DFT results

[r²SCAN] MnAu2Sn3 [P3m1]: density = 9.23 g/cm³, energy above competing phases = 18 meV/atom, cohesive energy = 3.47 eV/atom, states at Fermi level = 0.27 per eV per atom
[r²SCAN] Fe2Co5Ga [P4/mmm]: bulk modulus = 190 GPa
[r²SCAN] ZrCoRh2 [P4/mmm]: bulk modulus = 198 GPa
[r²SCAN] LaTi4Pd2 [Cmmm]: density = 6.56 g/cm³, energy above competing phases = 39 meV/atom, cohesive energy = 4.81 eV/atom, states at Fermi level = 1.03 per eV per atom
[r2SCAN+rVV10] Co2PdBi [Pmc21]: density = 11.21 g/cm³, energy above competing phases = 68 meV/atom, cohesive energy = 4.33 eV/atom, states at Fermi level = 0.58 per eV per atom
[HSE06] silver metagermanate (Ag2GeO3) [Cmc21] (remark: relaxed again to an a axis 7% longer than its try's): strongest Raman line above 50 cm⁻¹ in HSE06 = 791 cm⁻¹, scattering efficiency of the strongest Raman line above 50 cm⁻¹ in HSE06 = 286.4 10⁻⁹ per cm and steradian, scattering efficiency of all the Raman lines above 50 cm⁻¹, longitudinal ones aside, in HSE06 = 569.1 10⁻⁹ per cm and steradian, share of the strongest Raman line in the spectrum's area, in HSE06 = 50 %, highest vibration at Γ, without the longitudinal shift, in HSE06 = 824 cm⁻¹
[r2SCAN+D4] LaTaN2S [P4mm]: shear modulus = 48 GPa, Young's modulus = 126 GPa
[r²SCAN] La8Zr5Tc3O28 [R-3m]: energy of formation = -3.38 eV per atom
[r2SCAN+rVV10] Cr2ZrSe5 [Cmc21]: largest atomic moment = 2.97 μB, magnetisation = 0.39 T, lead of parallel spins over the best other order = 1.4 meV per magnetic atom
[GGA-PBEsol] Co6Ni5Zn [P4/mmm] (remark: the magnetic order is undecided): net moment = 0.98 μB per atom
[r²SCAN] strontium carbonate (SrCO3) [P-62c]: volume = 15.4 Å³ per atom [lab value: SrCO3 (Pnma): volume 12.84 Å³/atom (diffraction)]
[r2SCAN+U] V2MoO5 [C2/c]: states at Fermi level = 0.125 per eV per atom